DFT results

GGA-PBEsol predicts that L10 NiZn (remark: doubtful: it includes the strain energy of another functional's geometry) has a ΔE_f of -0.3 eV atom⁻¹.

WC predicts that AlF3 (aluminum fluoride) (space group R-3m, rhombohedral) has a calculated band gap of 7.4 eV. Experiment gives AlF3 (R-3c) a band gap of 11.0 eV (approximate value).

r²SCAN predicts that InGa2Al3As4P2 (space group P1) (remark: doubtful: it includes the strain energy of another functional's geometry) has a ΔE_f of -0.5 eV atom⁻¹.

GGA-PBE predicts that stetindite (cerium(IV) silicate) has a ΔE_f of -3.1 eV atom⁻¹. As measured, it has a formation enthalpy of -1972 kJ/mol (powder, 298 K, oxide melt solution calorimetry).

GGA-PBEsol predicts that N substituting for C (site 3 of 3) in Ti8C5 (space group R-3m) (1 in 10) has a ΔE_sub of -2.3 eV.

GGA-PBEsol predicts that the (11-20) surface of PtCuGaAs (space group P3m1) (7.6 Å film) has an average distance from each atom to its closest neighbor of 2.406 Å, a z_max − z_min of the slab's atomic positions of 6.992 Å and a shortest nearest-neighbor distance of 2.368 Å.

GGA-PBEsol gives the neutral V(O) defect (site 2 of 5) in SiO2 (silica) (space group C2, monoclinic) (36-atom supercell) a mean radial shift ⟨Δr⟩ of the defect's first neighbours (negative if inward) of -0.209 Å and a max. displacement of host atoms of 0.215 Å.

PET-OMat-S (machine-learned potential) gives a (110) slab of CaB6 (calcium hexaboride) (space group Pm-3m, cubic) (slab thickness = 5.9 Å) a surface energy γ of 2.7 J/m^2.

GGA-PBE gives the (110) surface of NiCuSe2S2 (space group P2/m) (8.7 Å film) (remark: doubtful: it includes the strain energy of another functional's geometry) a surface energy γ of 0.2 J/m^2.

r²SCAN predicts that CdO7V2Zn (space group C2, monoclinic) has an electron effective mass m* of 2.00 mₑ.

HSE06@PBE gives a (10-10) slab of 2H-aluminum phosphide (slab thickness = 16.7 Å) an IP of 6.1 eV.

GGA-PBEsol predicts that the Ga(Si) defect (next to 4 Si) in ordered Si0.5Ge0.5 (space group P-3m1, trigonal) (biaxial ε_∥ = -1.2% on (0001), 25% Ga) has a unit-cell parameter a of 3.869 Å.

LAK predicts that the (0001) surface of Rh2S3 (space group R-3c) (5.3 Å film) (remark: doubtful: it includes the strain energy of another functional's geometry) has a surface energy γ of 0.9 J/m^2.

PET-OMAD-S (machine-learned potential) predicts that AgS3Ta (space group Cmcm, orthorhombic) has a ΔE_f of -0.7 eV atom⁻¹.

GGA-PBEsol gives Cd6SSe4Te (space group Cm, monoclinic) a S–neighbour distance averaged over the 4 closest atoms of 2.547 Å and a Te–neighbour distance averaged over the 4 closest atoms of 2.780 Å.

rVV10 predicts that a (110) slab of AlAsGeSe (space group P4/mmm, tetragonal) (slab thickness = 10.9 Å) has a density of states within about 0.2 eV of the Fermi energy of 0.223 states/eV per atom.

GGA-PBE predicts that a (110) slab of In3Sn2 (space group C2/m, monoclinic) (slab thickness = 13.8 Å) has an average distance from each atom to its closest neighbor of 3.079 Å, a z_max − z_min of the slab's atomic positions of 10.90 Å and a shortest nearest-neighbor distance of 3.057 Å.

GGA-PBE gives the (100) surface of Y2Sc3N5 (space group C2/m) (19.1 Å film) an IP of 3.1 eV.

DFT-LDA gives a sheet of SnPt2S2Te2Se2 a ΔE_f of -0.4 eV atom⁻¹.

GGA-PBE gives Fe4NiPd3Pt4 (space group P1, triclinic) a density of states within about 0.4 eV of the Fermi energy of 0.880 states/eV per atom, a spin polarization ratio near the Fermi energy of -49.31 %, a maximum atom-resolved spin moment of 3.096 μ_B and a formation energy referenced to the Cm phases of FePtNi and FePtPd of 19.11 meV per atom.

HSE06@PBE predicts that a (10-10) slab of wurtzite gallium phosphide (space group P63mc, hexagonal) (slab thickness = 9.9 Å) has a CBM depth below vacuum of 3.5 eV. Experimentally, GaP (cubic, F-43m) has an electron affinity of 4 eV.

r²SCAN predicts that a neutral W-on-Hf antisite in HfTiW4 (space group F-43m) (24-atom cell) has a density of states within about 0.4 eV of the Fermi energy of 0.467 states/eV per atom.

r²SCAN gives the Zr(Ti) defect in ordered Hf0.5Ti0.5GeSi (space group F222, orthorhombic) (1 of 6 replaced) a density of states within about 0.4 eV of the Fermi energy of 0.324 states/eV per atom.

GGA-PBE gives a (0001) slab of Co3Nb (space group P63/mmc, hexagonal) (slab thickness = 6.2 Å) a surface energy γ of 2.7 J/m^2.